Formula  Symmetry  System  Functional  Result  expt.
hexagonal tantalum(III) nitride  P-6m2  fixed VN cell  LAK  near-Fermi-level density of states (DOS, window half-width ≈ 0.2 eV) 0.032 states/eV per atom  -
tetragonal ordered Hf1.5Zr0.5CN  I4/mmm  (001) in-plane biaxial strain of -1.5%  GGA-PBEsol  near-Fermi-level density of states (DOS, window half-width ≈ 0.2 eV) 0.217 states/eV per atom; strain energy 11.75 meV/atom; direction-averaged in-plane stress σ_ip (positive for tension) -10.77 GPa  -
cubic NiTmP  F-43m  -  GGA-PBEsol  near-Fermi-level density of states (DOS, window half-width ≈ 0.2 eV) 3.024 states/eV per atom; avg. Fermi velocity v_F 0.523 10⁵ m/s; spin polarisation in the vicinity of the Fermi level -91.69 %; largest local spin magnetic moment μ_spin 1.550 μ_B  -
cubic cobalt monoaluminide  P213  -  GGA-PBE  near-Fermi-level density of states (DOS, window half-width ≈ 0.2 eV) 0.809 states/eV per atom  -
PtNi3Si4  P4/mmm  -  GGA-PBE  near-Fermi-level density of states (DOS, window half-width ≈ 0.2 eV) 0.310 states/eV per atom  -
ZrS2  Fm-3m  -  GFN1-xTB (tight binding)  near-Fermi-level density of states (DOS, window half-width ≈ 0.2 eV) 0.619 states/eV per atom; avg. Fermi velocity v_F 1.246 10⁵ m/s  -
trigonal WTaS2Se2  P3m1  (0001) in-plane biaxial strain of -4.5%  GGA-PBE  near-Fermi-level density of states (DOS, window half-width ≈ 0.2 eV) 0.522 states/eV per atom  -
tetragonal Co2CaGe2  I4/mmm  fixed CaPd2Ge2 cell  AM05  near-Fermi-level density of states (DOS, window half-width ≈ 0.2 eV) 0.710 states/eV per atom; spin polarisation in the vicinity of the Fermi level 3.89 %; largest local spin magnetic moment μ_spin 0.545 μ_B  -
AuAgZn2  Fm-3m  on the lattice of AuCuZn2  GGA-PBEsol  near-Fermi-level density of states (DOS, window half-width ≈ 0.2 eV) 0.221 states/eV per atom; avg. Fermi velocity v_F 14.68 10⁵ m/s  -
monoclinic PtMoTi2Si4  Pm  at 8 GPa  GGA-PBEsol  near-Fermi-level density of states (DOS, window half-width ≈ 0.2 eV) 0.472 states/eV per atom  -
1T-titanium(IV) selenide  P-3m1  -  PBE+D3(BJ)  near-Fermi-level density of states (DOS, window half-width ≈ 0.2 eV) 0.315 states/eV per atom; avg. Fermi velocity v_F 4.198 10⁵ m/s; arithmetic mean of the Voigt and Reuss shear moduli 31.20 GPa; aggregate Young's modulus Y (VRH) 75.82 GPa; elastic constant C11 117.6 GPa; elastic constant C12 25.62 GPa  C11 120 GPa, C12 42 GPa
monoclinic ordered PtGe0.25Si0.75  Pm  uniaxial strain ε = -1.6% along [010]  GGA-PBEsol  near-Fermi-level density of states (DOS, window half-width ≈ 0.2 eV) 0.247 states/eV per atom  -